Computed values

Compound; Space group; Case; Functional; Cell volume per atom [A^3/atom]; experimental value
triiron boride (Fe3B); Cmcm, #63; -; DFT (r2SCAN); 10; -
Cr2NaO4; C2/m, #12; -; DFT (r2SCAN); 10; -
LaRh2In2; P4/nmm; -; DFT (r2SCAN); 22; -
Ta5W3PdSe; P4/nmm; -; DFT (PBE); 18; -
PbPt2ZrLu; P42/mnm, #136; without spin polarization; DFT (r2SCAN); 21; -
VLi2Cl4; Imma, #74; -; r2SCAN+U+rVV10; 20; -
germanium difluoride (GeF2); Cmc21, #36; -; DFT (r2SCAN); 21; GeF2 (P212121): volume 16.73 Å³/atom (diffraction)
RuV2B2; P4/mbm, #127; -; DFT (r2SCAN); 10; -
MgNaAs; P4/nmm, #129; -; DFT (PBE); 23; volume 23.26 Å³/atom (diffraction)
magnesium tungsten oxide (MgWO4); C2/m, #12; -; DFT (PBE); 20; MgWO4 (P2/c): volume 11.00 Å³/atom (diffraction)
silver tetrabromomercurate (Ag2HgBr4); I-4, #82; -; HSEsol; 31; -
Mn3F8; C2/m, #12; -; r2SCAN+U+rVV10; 13; -
TaZr2B6; P6/mmm, #191; -; DFT (r2SCAN); 10; -
Pb2BF7; P3, #143; -; DFT (PBE); 20; -
Ni4ScSb; F-43m, #216; -; DFT (r2SCAN); 13; -
Ni2K3F8; Amm2, #38; -; r2SCAN+U; 14; -